Computed values

With DFT (PBEsol), we obtain for CdSnO3 (R32) (+0.8% biaxial strain in the (11-20) plane) a volume of 13 Å³ per atom. With PBE+D3(BJ), we obtain for t-tellurium ((10-10)-plane biaxial strain: -1%) a volume of 31 Å³ per atom. In experiments on unstrained Te (P3121), the volume is 33.94 Å³/atom (diffraction). Calculations on LaRhGe3 (No. 107) with WC yield a volume of 20 Å³ per atom. With PBE+U, we obtain for GdRhAgIn3 (Pmma) a volume of 22 Å³ per atom. With PET-OMAD-S (machine-learned potential), we obtain for Na2TiO3 (C2/c) (+1% uniaxial strain along [001]) a volume of 11 Å³ per atom. With MACE-MPA-0 (machine-learned potential), we obtain for Nb2Al3Co3 (No. 115) a volume of 14 Å³ per atom. With r2SCAN+rVV10, we obtain for Ru5Rh (No. 164) a volume of 13 Å³ per atom. With DFT (PBEsol), we obtain for L12 Ni3Ge a volume of 11 Å³ per atom. Calculations on MnFeCo3Ni3 (No. 166) ((0001)-plane biaxial strain: -0.8%) with DFT (PBEsol) yield a volume of 10 Å³ per atom. With DFT (PBE), we obtain for SnZnO2 (No. 123) a volume of 14 Å³ per atom. With revPBE, we obtain for 2H-zinc sulfide ((11-20)-plane biaxial strain: -3.6%) a volume of 20 Å³ per atom. Measurements on unstrained ZnS (P63mc) find a volume of 19.81 Å³/atom (diffraction). With rigid-ion Morse (force field), we obtain for Ge2ZrTiO8 (No. 3) ((001)-plane biaxial strain: +1.5%) a volume of 12 Å³ per atom. With PBE+D3(BJ), we obtain for TiPtSe4 (No. 10) a volume of 21 Å³ per atom. Calculations on zinc aluminate spinel (No. 227) (+0.75% axial strain in the [111] direction) with SevenNet-l3i5 (machine-learned potential) yield a volume of 10 Å³ per atom. Experimentally, unstrained ZnAl2O4 (Fd-3m) has a volume of 9.44 Å³/atom (diffraction). Calculations on PdCo3Ge2Si2 (Pm) with MACE-MPA-0 (machine-learned potential) yield a volume of 13 Å³ per atom. With DFT (PBE), we obtain for PtCo2NiSi8 (No. 160) a volume of 14 Å³ per atom.